- WSiC2 (space group No. 156): DFT-PBEsol a-axis lattice constant 3.087 Å, c lattice constant 5.585 Å, density 8.498 g/cm^3, mean nearest-neighbor separation 1.929 Å, shortest interatomic distance 1.876 Å
- Sn3S2Se4 (space group No. 156), bromine substitutional on selenium (site 4 of 4), 1 in 16: PET-OMAD-S+D3(BJ) (machine-learned potential) ΔE_sub -0.86 eV
- HfSSe (space group No. 156), 2D form, 1 layer: PBE+D3(BJ) cleavage energy Ecl 0.41 J/m^2
- (100) Ti2CSi surface (space group No. 44), 8.8 Å film: DFT-PBEsol average DOS within approximately ±0.2 eV of the Fermi level 0.905 states/eV per atom
- lutetium fluoride (LuF3) (space group No. 164), (11-20) surface plane, 5.8 Å film: DFT-PBE mean nearest-neighbor separation 2.164 Å, film thickness (nucleus to nucleus) 5.062 Å, shortest interatomic distance 2.122 Å
- MoPt (space group No. 51), gold substitutional on platinum, 25% Au: DFT-PBE (remark: doubtful: the average over energy may be far from the value at the Fermi level itself, and can even change the other way) average DOS within approximately ±0.4 eV of the Fermi level 0.711 states/eV per atom
- NbW3S4Se4 (space group No. 156), neutral niobium-on-tungsten antisite (site 2 of 3), 36-atom cell: GFN1-xTB (tight binding) average DOS within approximately ±0.4 eV of the Fermi level 0.433 states/eV per atom
- (11-20) SrCdSnH2 surface (space group No. 156), 11.9 Å film: DFT-PBEsol surface energy γ 0.61 J/m^2
- (010) Pt2GeSi surface (space group No. 11), 5.5 Å film: BLYP average DOS within approximately ±0.2 eV of the Fermi level 0.475 states/eV per atom
- defect chalcopyrite zinc gallium telluride, neutral gallium monovacancy (site 2 of 2), 35-atom cell, from the pure elements: DFT (r2SCAN) (remark: doubtful: it includes the strain energy of another functional's geometry) formation energy E_f 2.27 eV
- Ti3SnS8 (space group No. 164), 2D form, 1 layer: PBE+D3(BJ) mean nearest-neighbor separation 2.447 Å, vertical distance between the top and bottom atoms 2.905 Å, a-axis lattice constant 6.932 Å
- HfTiO4 (space group P-421m), (100) surface, 4.7 Å film: CHGNet 0.3.0 (machine-learned potential) surface energy γ 0.75 J/m^2
- Ge2NCl (space group No. 31), 2D form, 2 layers: HSE06@PBE calculated minimum direct band gap 1.625 eV
- Ti2AlC MAX phase (space group P63/mmc), (10-10) surface, 10.6 Å film: DFT-PBE E_vac − EF 3.72 eV
- (001) TiNbN2 surface (space group No. 141), 4.3 Å film: DFT (LDA) average DOS within approximately ±0.2 eV of the Fermi level 0.618 states/eV per atom
- theta-Al2O3 (space group C2/m), neutral Al vacancy (6-fold site), 30-atom cell: DFT-PBE mean outward displacement of first-shell atoms from the defect site 0.216 Å, greatest distance moved by any host atom 0.369 Å
- magnesium chromate (MgCrO4) (space group No. 141), (110) surface plane, 4.7 Å film: DFT (r2SCAN) (remark: doubtful) calculated Eg 2.18 eV
- Co2GaAl, film with its surfaces parallel to the (110) planes, about 8 Å thick, with Zn for the outermost Al: DFT-PBEsol average DOS within approximately ±0.2 eV of the Fermi level 0.902 states/eV per atom, electron spin polarization in an energy window around EF -24.80 %, largest on-site spin moment 0.296 μ_B
- Ga2AlN2As (space group No. 156): PET-OMat-S (machine-learned potential) elastic stiffness c44 46.06 GPa, isotropic Poisson ratio (VRH) 0.301, calculated Vickers hardness (empirical relation) 7.544 GPa
- (11-20) Ca2Cl3Br surface (space group No. 187), 11.8 Å film: PBE+D3(BJ) calculated minimum direct band gap 4.084 eV
- Al5InP5As (space group No. 146): GFN1-xTB (tight binding) polycrystalline shear wave velocity 3.277 km/s, Debye temperature from elastic constants 387.5 K
- (010) In2Ga2P3Bi surface (space group No. 8), 10.2 Å film: DFT (r2SCAN) ionization energy 4.86 eV
- FeScInS4 (space group No. 74): MS2 (remark: doubtful: it includes the strain energy of another functional's geometry) energy relative to the composition-weighted average of FeIn2S4 and FeSc2S4 in their Fd-3m forms 16.72 meV per atom
- (100) Sc4AlN5 surface (space group No. 12), 4.5 Å film: DFT (r2SCAN) surface energy γ 3.78 J/m^2
- InGaAl2O6 (space group No. 146): vdW-DF-cx conduction-band effective mass 0.28 m0
- (100) TaNb3S8 surface (space group No. 65), 12.7 Å film: WC (remark: doubtful: it includes the strain energy of another functional's geometry) surface energy γ 0.50 J/m^2
- 4H-CdI2 (space group P63mc): r²SCAN+D4 calculated minimum direct band gap 2.794 eV [measured: smallest direct gap = 3.8 eV (at an unstated temperature, by optical reflectivity, on a single crystal)]
- HfZrN2 (space group P4/mmm), (110) surface, 4.6 Å film: DFT-PBE surface energy γ 1.49 J/m^2
- (100) Rb2SnO2 surface (space group No. 19), 5.9 Å film: DFT-PBE E_vac − E_CBM 0.98 eV
- AlB2P3 (space group No. 156), germanium substitutional on boron (site 1 of 2), 1 in 8: DFT-PBE a-axis lattice constant 3.479 Å, c lattice constant 8.720 Å, average distance from the dopant site to its 4 nearest neighbors 2.334 Å, relative change in volume per atom 4.749 %
- germanium carbide (GeC) (space group No. 187), 2D form, 1 layer: HSE06@PBE calculated minimum direct band gap 2.825 eV
- tetragonal barium titanate (space group No. 99), neutral barium monovacancy, under -2.4% of biaxial strain in the (001) plane, 30-atom cell: DFT-PBEsol calculated largest gap near EF 2.119 eV, calculated occupied-unoccupied gap 0.000 eV [measured: undoped BaTiO3 (P4mm): band gap = 3.55 eV (polycrystal, optical band gap)]